Simulation summary

formula  symmetry  system  theory  result  lab value
Pb3CdSeTe3  Cm, No. 8  (001)-plane biaxial strain: +1%  r²SCAN  calculated electronic band gap 0.9 eV  -
Hf3Ru2Ni  P4/mmm, No. 123  -  vdW-DF-C09  electronic DOS in a window of about ±0.4 eV centered on the Fermi energy 0.643 states/eV per atom  -
BaPbHf2O6  Fm-3m  -  r2SCAN+rVV10  E_form -3.3 eV atom⁻¹  -
CaTe  Pm-3m  at 1.5 GPa  r²SCAN  volume 29 Å³ per atom  CaTe (Fm-3m) at ambient pressure: volume 31.93 Å³/atom (diffraction)